GGA-PBEsol gives Ge substituting for Al (next to 5 Al and 6 Cu) in AlCu (P-1) (1 in 15) a density of states within about 0.4 eV of the Fermi level of 0.228 states/eV per atom. GGA-PBEsol gives WTi2VO8 (C222, no. 21) a formation energy of -2.65 eV/atom. DFT-LDA predicts that a (010)-oriented GaAl3N4 surface (Cm, no. 8) (4.7 Å thick layer) has an electron affinity of 3.85 eV. GGA-PBE predicts that a neutral As interstitial in CuAu-ordered InAlAs2 (P-4m2, no. 115) (supercell size: 32 atoms, reference: pure elements) has a formation energy of 2.67 eV. GGA-PBEsol predicts that InAl2N3 (Cmc21) has a formation energy of -0.96 eV/atom. When ZrSiO4 (I41/amd) is measured, the volume is 10.99 Å³/atom (diffraction). RPBE gives zirconium silicate (ZrSiO4) (P321, no. 150) a volume of 21.2 Å³/atom. GGA-PBEsol gives neutral N in an interstitial position in Ta2W2GeSi7 (Cm, no. 8) (supercell size: 36 atoms, reference: pure elements) a formation energy of 1.66 eV. Experiment gives InSe (layered, R3m) an electron affinity of 4.45 eV (few layers). HSE06@PBE gives a free-standing 2D crystal of indium monoselenide (InSe) (R3m, no. 160) (1L) an electron affinity of 4.09 eV. SevenNet-0 (machine-learned potential) gives a neutral Cl antisite on the Sn site in vacancy-ordered double perovskite rubidium hexachlorostannate (Fm-3m, no. 225) (supercell size: 36 atoms, reference: pure elements) (remark: doubtful) a formation energy of 6.47 eV. r2SCAN+SOC gives Al substituting for Ge in W2MoGeSi5 (P1) (1 in 4) a density of states within about 0.4 eV of the Fermi level of 0.143 states/eV per atom. r2SCAN meta-GGA predicts that a neutral C vacancy (site 1 of 2) in Ta6C2N (P312, no. 149) (supercell of 27 atoms) has a density of states within about 0.4 eV of the Fermi level of 0.406 states/eV per atom. As measured, CdS (P63mc) has an electron affinity of 4.8 eV (single crystal, photoemission). HSE06@PBE gives the (10-10) surface of cadmium sulfide (CdS) (P63/mmc, no. 194) (9.9 Å thick layer) an electron affinity of 4.92 eV.